r²SCAN0 predicts that GaAsS4 (space group I-4) (under 4.5 GPa pressure) has a calculated band gap of 3.25 eV. SevenNet-0 (machine-learned potential) predicts that BiNbLi2O6 (space group R-3) has an elastic constant C44 of 67.47 GPa, a Poisson's ratio (Hill average) of 0.242, a longitudinal speed of sound in a polycrystal of 5.413 km/s, a transverse speed of sound in a polycrystal of 3.156 km/s and an elastic Debye temperature of 458.5 K. HISS predicts that ordered BeS0.5Se0.5 (space group I-42d) (under 12 GPa pressure) has a calculated band gap of 3.88 eV. r²SCAN+rVV10 predicts that Ti4S3Se3Te2 (space group P3m1) has a formation energy of -1.29 eV per atom. vdW-DF2 gives Al3Si (space group Pm-3m) (remark: doubtful) a density of states within about 0.2 eV of the Fermi level of 0.453 states/eV per atom and a mean Fermi velocity of 9.797 10⁵ m/s. SevenNet-l3i5 (machine-learned potential) predicts that BaPtGa3 (space group I4mm) has a lowest optical phonon at the zone centre (negative if imaginary) of 50.02 cm⁻¹. LDA gives hexagonal LiO (under biaxial strain of +0.8% in the (0001) plane) a calculated smallest direct gap of 2.076 eV. Measurements on unstrained LiO (P63/mmc) find an optical gap of 3.0 eV (powder, 295 K, UV/Vis diffuse reflectance). r²SCAN predicts that ZnSrBa2S4 (space group P2/m) (remark: without LO-TO splitting) has a highest zone-center phonon frequency of 276 cm⁻¹. HSEsol gives Pt2Au3 (space group R-3m) a volume of 16.0 Å³ per atom. SevenNet-l3i5 (machine-learned potential) predicts that Sn2ZnNiO6 (space group R3) has an elastic constant C44 of 38.73 GPa, a Poisson's ratio (Hill average) of 0.345, a longitudinal speed of sound in a polycrystal of 5.771 km/s, a transverse speed of sound in a polycrystal of 2.805 km/s and an elastic Debye temperature of 413.1 K. r²SCAN predicts that Ir2CoNi (space group C2/m) has a density of states within about 0.2 eV of the Fermi level of 0.997 states/eV per atom, a mean Fermi velocity of 3.952 10⁵ m/s, a spin polarisation near the Fermi level of -20.44 % and a largest spin moment on one atom of 2.096 μB. PET-OMAD-S (machine-learned potential) gives L12 Ti3Al (space group Pm-3m) (remark: without LO-TO splitting) a highest zone-center phonon frequency of 300 cm⁻¹. LDA predicts that OsNbLiSi (space group F-43m) has a shear modulus (Hill average) of 98.87 GPa, a Young's modulus (Hill average) of 257.4 GPa, an elastic constant C11 of 297.0 GPa, an elastic constant C12 of 176.5 GPa, an elastic constant C44 of 137.8 GPa and a Poisson's ratio (Hill average) of 0.302. mBEEF gives MgAgCsTe2 (space group I-4m2) a mean electron effective mass of 0.22 electron masses. rVV10 predicts that SnAlSbTe4 (space group R3m) has a formation energy of -0.22 eV per atom. PET-OMAD-S (machine-learned potential) predicts that Ga2In2P3As (space group Cmm2) has a formation energy of -0.27 eV per atom. optPBE-vdW predicts that SrBa2NSb (space group P4/mmm) has a formation energy of -0.96 eV per atom. LDA gives ordered Ba0.5Ca0.5O (space group P4/mmm) a calculated band gap of 1.91 eV. EV93 predicts that ZnTeO4 (space group P2/c) has a mean electron effective mass of 0.27 electron masses. HSE03 gives FrPtF6 (space group R-3m) (+2% biaxial strain in the (0001) plane) (remark: doubtful: the cell isn't fully relaxed) a density of states within about 0.2 eV of the Fermi level of 0.701 states/eV per atom, an energy relative to the unstrained cell of 0.193 meV/atom and a mean in-plane stress, positive in tension of 0.357 GPa. MACE-MPA-0 (machine-learned potential) gives AuGaO3 (space group Cmmm) an elastic Debye temperature of 362.1 K. r²SCAN+D3(BJ) gives InSr2O3Cl (space group P4/nmm) (remark: without LO-TO splitting) a highest zone-center phonon frequency of 636 cm⁻¹. HSE gives CuScY2 (space group P4mm) a density of states within about 0.2 eV of the Fermi level of 0.934 states/eV per atom and a mean Fermi velocity of 2.911 10⁵ m/s. HSE gives SrCaAuSb (space group F-43m) a volume of 28.7 Å³ per atom. HISS predicts that AlY2Si2 (space group Immm) (under biaxial strain of -1% in the (001) plane) has a lowest optical phonon at the zone centre (negative if imaginary) of 164.4 cm⁻¹. r²SCAN predicts that YRuSi (space group P4/nmm) (remark: without LO-TO splitting) has a highest zone-center phonon frequency of 349 cm⁻¹. mBJ gives ZnGaInO4 (space group R3m) a calculated band gap of 2.87 eV. When ZnGaInO4 (R-3m) is measured, the band gap is 3.5 eV (single crystal). PET-OMat-S (machine-learned potential) gives Y2GaBP4 (space group Pm) (in the GaIn2BP4 lattice) (remark: without LO-TO splitting) a highest zone-center phonon frequency of 624 cm⁻¹. BEEF-vdW gives Cd7Sn3 (space group C2/m) a density of states within about 0.2 eV of the Fermi level of 0.419 states/eV per atom. r²SCAN gives TaNbNi (space group Cmmm) a mean distance from Nb to its 12 nearest neighbours of 2.842 Å. SevenNet-0+D3(BJ) (machine-learned potential) gives SiSSe (space group C2/m) (biaxially strained by -4.5% in the (001) plane, cell otherwise fixed) (remark: without LO-TO splitting) a highest zone-center phonon frequency of 593 cm⁻¹. r²SCAN gives GeSi8C (space group R3m) (in the SnSi8C lattice) a density of states within about 0.2 eV of the Fermi level of 0.036 states/eV per atom.